Calculated properties

Within HSE06, GdY5Ag4Al2 (I4/mmm) is found to have a calculated band-gap energy of 0.00 eV.
Al2BAs3 (Imm2) (biaxially strained by +1% in the (100) plane) was studied in HSE03, where its calculated band-gap energy equals 1.23 eV.
InAl2Ga4P4Sb3 (Cm) was studied in DD-r2SCANH, where its calculated band-gap energy equals 0.85 eV.
Within PBEsol, CdAu2Sn (Pm) is found to have a calculated band-gap energy of 0.00 eV.
Cu2HgCl3I (P1) was studied in LDA, where its calculated band-gap energy equals 0.40 eV.
CsMgCl3 (Pm-3m) (on the lattice of CsCdCl3) was studied in BEEF-vdW, where its calculated band-gap energy equals 3.42 eV. As measured, unstrained CsMgCl3 (P63/mmc) has a band gap of 8.5 eV.
Within PBEsol+DMFT, MgZrTiO5 (Cmc21) is found to have a calculated band-gap energy of 4.50 eV.
Within LDA, SnSi6C (P3m1) is found to have a calculated band-gap energy of 0.00 eV.
LaAlGe2 (P-3m1) was studied in HSE06, where its calculated band-gap energy equals 0.00 eV.
Within GLLB-SC, cristobalite-type AlPO4 (I-4) (+1.5% uniaxial strain along [100]) is found to have a calculated band-gap energy of 10.34 eV. In experiments on unstrained AlPO4 (phase not stated), the optical gap is 8.1 eV.
Sc2GaN3 (P-3m1) was studied in LDA, where its calculated band-gap energy equals 0.66 eV.
Within HSE06, Co4Si (I4/m) (uniaxially strained by -0.5% along [001]) is found to have a calculated band-gap energy of 0.00 eV.
NaMnSb (P4/nmm) (uniaxially strained by -1% along [100]) was studied in PBEsol+DMFT, where its calculated band-gap energy equals 1.15 eV.
CaScCu2Si2 (P-3m1) was studied in r2SCAN+SOC, where its calculated band-gap energy equals 0.00 eV.
Within HISS, Ba2Y2LiAg3 (I4mm) (-1.5% axial strain along [001] at fixed cross-section) is found to have a calculated band-gap energy of 0.00 eV.
ZrTiN2O (C2/m) was studied in HSE06, where its calculated band-gap energy equals 1.56 eV.
LaAuO (P4/nmm) was studied in PBEsol (remark: doubtful: the gap is so narrow that the bands may be crossed or inverted), where its calculated band-gap energy equals 0.14 eV.
RbLi2BiBr3Cl3 (P1) (biaxially strained by -1% in the (100) plane) was studied in HISS, where its calculated band-gap energy equals 4.81 eV.
Within r2SCAN+rVV10, TiIrCoAl (F-43m) (under 8 GPa) is found to have a calculated band-gap energy of 0.00 eV.
Within GW (G₀W₀@r2SCAN), LaAuS2 (C2/m) is found to have a calculated band-gap energy of 2.69 eV.
Within HSE06, Cd4MgS4Se (R3m) (+1.6% biaxial strain in the (11-20) plane) is found to have a calculated band-gap energy of 1.69 eV.
Within r²SCAN, A15 V3Si (Pm-3n) (uniaxially strained by -0.8% along [111]) is found to have a calculated band-gap energy of 0.00 eV. Experimentally, unstrained V3Si (Pm-3n) has a band gap of 0 eV (a metal, no gap).
Within r²SCAN, beta-LiAl (Fd-3m) is found to have a calculated band-gap energy of 0.00 eV. Experimentally, it has a band gap of 0 eV (NaTl type, metallic, no gap).
Within r2SCAN+SOC, Ti6PtSn2 (P-62m) is found to have a calculated band-gap energy of 0.00 eV.
Pb5SSe4 (R3m) was studied in HISS, where its calculated band-gap energy equals 1.54 eV.
MgScNO (P4/mmm) (uniaxially strained by -1.2% along [001]) was studied in DD-RSH-CAM, where its calculated band-gap energy equals 2.37 eV.
Within DD-r2SCANH, GaAlInB2N5 (Cm) (biaxially strained by -2.4% in the (001) plane) is found to have a calculated band-gap energy of 3.70 eV.
NaAg2ScCl6 (R-3) (uniaxially strained by +2% along [1-100]) was studied in r2SCAN+D3(BJ), where its calculated band-gap energy equals 3.29 eV.
Ag2Ga2SSe3 (C2) (biaxially strained by +0.8% in the (001) plane) was studied in HSE06, where its calculated band-gap energy equals 1.56 eV.
Within HSE06, ScGaN2 (Cm) (+2% axial strain along [010] at fixed cross-section) is found to have a calculated band-gap energy of 2.85 eV.
Ni3Au3Ag2 (Fmm2) was studied in HISS (remark: doubtful: the cell isn't fully relaxed), where its calculated band-gap energy equals 0.00 eV.
Sc6In3PN2 (C2/m) was studied in HSE12s, where its calculated band-gap energy equals 0.00 eV.